Tl$_3$AsS$_4$ in Pnma, orthorhombic by PBE0 → formation energy -0.36 eV/atom
C15 LaIr$_2$ by RPBE → formation energy -0.70 eV/atom
kagome iron monogermanide by RPBE → formation energy -0.09 eV/atom
YAu3 in Pmmn by revTPSS → formation energy -0.69 eV/atom
orthorhombic perovskite strontium metaplumbate by revPBE+D3 → formation energy -1.75 eV/atom; vs measured: formation enthalpy = -1.968 eV/atom (powder, 298.15 K, isoperibol solution calorimetry in 6M HCl)
Ni$_2$Mo$_3$O$_8$ in P6$_3$mc, hexagonal by r²SCAN+rVV10 → formation energy -1.86 eV/atom
wurtzite-stannite copper cadmium germanium sulfide in Pmn2$_1$, orthorhombic by BEEF-vdW → formation energy -0.42 eV/atom
clathrate-I Ba$_4$Cu$_3$Ge$_{20}$ by r²SCAN → formation energy -0.33 eV/atom
chalcopyrite CdSnP2 in I-42d by r²SCAN, corrected for spin-orbit coupling → formation energy -0.18 eV/atom; vs measured: formation enthalpy = -89.8 kJ/mol
zinc-blende AlAs in F-43m by r²SCAN → formation energy -0.63 eV/atom; vs measured: formation enthalpy = -28 kcal/mol
half-Heusler HfPdSn by PBE0 → formation energy -0.89 eV/atom
NaSmP$_2$S$_6$ in P2$_1$/c, monoclinic by vdW-DF2 → formation energy -0.99 eV/atom
B1 zirconium(III) nitride by MS2 → formation energy -1.86 eV/atom; vs measured: formation enthalpy = -88 kcal/mol (rock-salt, 298 K)
LiMgVO4 in Cmcm by HSE06 → formation energy -2.60 eV/atom
pyrite-type silicon diphosphide by GGA-PBEsol → formation energy -0.21 eV/atom
hexagonal MnPtGa by HSE06, corrected for spin-orbit coupling → formation energy -0.73 eV/atom
La3Te4 in I-43d by vdW-DF3-opt2 → formation energy -1.64 eV/atom
perovskite potassium trifluorocobaltate(II) by MS2 → formation energy -2.37 eV/atom
BaM in P6$_3$/mmc, hexagonal by r²SCAN0 → formation energy -2.15 eV/atom
YCo$_3$B$_2$ in P6/mmm, hexagonal by r²SCAN → formation energy -0.41 eV/atom
D022 tantalum trialuminide by HSE06 → formation energy -0.40 eV/atom; vs measured: formation enthalpy = -95.3 kJ/mol (298 K, Knudsen effusion mass spectrometry)
yttrium gallium garnet (YGG) by GGA-PBE → formation energy -2.52 eV/atom
rutile-type cobaltous fluoride by r²SCAN → formation energy -2.24 eV/atom; vs measured: formation enthalpy = -692.9 kJ/mol, or -2.394 eV/atom (298 K)
stibnite-type bismuth sulphide by OFR2 → formation energy -0.41 eV/atom; vs measured: formation enthalpy = -143 kJ/mol (298 K)
L12 FeNi$_3$ in Pm$\bar{3}$m, cubic by RPBE → formation energy -0.10 eV/atom
L12-ordered CrPt$_3$ by PET-OMat (a learned potential that was trained on PBE), at its own relaxed structure and not DFT's → formation energy -0.26 eV/atom
L12 Zr$_3$Al by vdW-DF-cx → formation energy -0.32 eV/atom
rocksalt europium monotelluride by r²SCAN+D3 → formation energy -1.98 eV/atom; vs measured: formation enthalpy = -389.9 kJ/mol (rock-salt, 298 K)
Cs2PdSe8 in I41/acd by optB88-vdW → formation energy -0.51 eV/atom
pyrite ferrous disulfide in Pa$\bar{3}$, cubic by GGA-PBE → formation energy -0.53 eV/atom; vs measured: formation enthalpy = -0.6156 eV/atom (pyrite, 298 K)
Hf$_5$Sn$_3$ in P6$_3$/mcm, hexagonal by GGA-PBE → formation energy -0.37 eV/atom
alpha-ThSi2-type lanthanum disilicide in I4$_1$/amd, tetragonal by revPBE → formation energy -0.65 eV/atom; vs measured: formation enthalpy = -183 kJ/mol (298 K)